compound	space group	case	functional	remark	result	expt.
MoNiP	#129	-	r2SCAN	-	density 8.36 g/cm³; cohesive energy 5.05 eV/atom; states at Fermi level 0.611 per eV per atom	MoNiP (ordered Fe2P (C22) type, P-62m): density 8.26 g/cm³ (measured density)
HoGaBr6	#2	-	r2SCAN+rVV10	-	volume 33.2 Å³ per atom	-
PtGa2SiS6	P-1	-	r2SCAN+rVV10	-	theoretical band gap 0.95 eV	-
BN	#38	-	r2SCAN	-	net magnetic moment 0.00 μB per atom	-
Mg4VO5	#166	-	r2SCAN	-	magnetisation μ0M in r2SCAN 0.00 T	-
CuSc2O4	P2/c	-	r2SCAN	-	formation energy -2.84 eV per atom	-
Li10MnVO7	#156	-	r2SCAN+U	-	largest atomic moment 4.28 μB; magnetisation 0.00 T; lead of parallel spins over the best other order -73 meV per magnetic atom	-
Li8GeO3N2	I-4m2	-	r2SCAN	-	formation energy -1.43 eV per atom	-
NbWO4	#109	-	r2SCAN	-	formation energy -2.41 eV per atom	-
LiPN2	#33	-	r2SCAN	-	theoretical band gap 5.59 eV	-
S6O18	P-1	-	G0W0@r2SCAN	-	theoretical least direct gap by G0W0 with spin-orbit coupling 9.54 eV; theoretical excess of the least direct gap over the band gap by G0W0 with spin-orbit coupling 0.03 eV	-
Cr2Th3N6	#139	-	r2SCAN	-	largest atomic moment 1.74 μB; magnetisation 0.00 T; size of the spin polarisation at Fermi level 0.00 %; lead of parallel spins over the best other order -98 meV per magnetic atom	-
AgMn2AlTe4	#121	-	r2SCAN+rVV10	-	net magnetic moment 0.00 μB per atom	-
Cu2Zn2O3	R-3m	-	r2SCAN	-	formation energy -0.97 eV per atom	-
ZnCO3·5H2O	#2	-	r2SCAN+rVV10	-	density 2.35 g/cm³; energy above competing phases 26 meV/atom; cohesive energy 3.96 eV/atom	-
SrCr2ReO6	R-3	-	r2SCAN+U	the magnetic order is undecided	net magnetic moment 0.30 μB per atom	-
CuFeO2	#199	-	r2SCAN+U	-	magnetisation with spins free to turn 0.00 T; net moment per magnetic atom with spins free to turn 0.00 μB	-
MnFeGe2	#38	-	r2SCAN	-	formation energy -0.03 eV per atom	-
IrTa2O7	#15	-	r2SCAN+rVV10	-	formation energy -2.44 eV per atom	-
HfMo2Mn	#1	-	r2SCAN	-	density 10.34 g/cm³; energy above competing phases 63 meV/atom; cohesive energy 5.28 eV/atom; states at Fermi level 0.60 per eV per atom	-
Sr3Co2O6	#167	-	r2SCAN+U	-	largest atomic moment 2.95 μB; magnetisation 0.00 T; lead of parallel spins over the best other order -1 meV per magnetic atom	saturation moment per atom 0.4091 μB (powder, in a saturating field, SQUID magnetometry)
Ta4Mn	R-3m	-	r2SCAN	-	formation energy 0.06 eV per atom	-
Nb3Mn3C	#109	-	r2SCAN	-	density 7.54 g/cm³; energy above competing phases -1 meV/atom; cohesive energy 5.50 eV/atom; states at Fermi level 0.46 per eV per atom	-
Ti2O3	Im-3m	(310) surface	r2SCAN	-	surface energy 1.01 J/m²	-
BaSO4	#63	-	r2SCAN	-	density 3.94 g/cm³; energy above competing phases 70 meV/atom; cohesive energy 5.08 eV/atom	BaSO4 (Pnma): cohesive energy 2929 kJ/mol (298 K, standard enthalpy of atomisation); BaSO4 (orthorhombic, Pnma): density 4.5 g/cm³ (298 K)
Al2O3	#60	-	AFQMC on the volume (with the RPA's size correction)	-	bulk modulus by AFQMC 246 GPa; volume by AFQMC 8.38 Å³ per atom; correction by AFQMC to the volume 0.7 %	Al2O3 (R-3c): volume 8.48 Å³/atom (diffraction); Al2O3 (phase not stated): bulk modulus 243 GPa (ceramic)
Cd3IrO6	#206	transition: Néel	HSE06 fit to orders, Monte Carlo	-	Néel temperature by the fit to orders in HSE06 156 K	-
Cs2ZnGe4S10	#82	-	HSE06	-	net magnetic moment 0.00 μB per atom	-
Mg2ZnSeS2	#36	-	HSE06	-	theoretical band gap 3.81 eV	-
SnSiP2	P212121	-	r2SCAN+rVV10	-	formation energy 0.00 eV per atom	-
MgTiWO6	P3	(11-20) surface	r2SCAN	-	surface energy 0.94 J/m²	-
ordered K0.75Li0.25Ge	#62	(011)-oriented surface	r2SCAN	-	surface energy 0.36 J/m²	-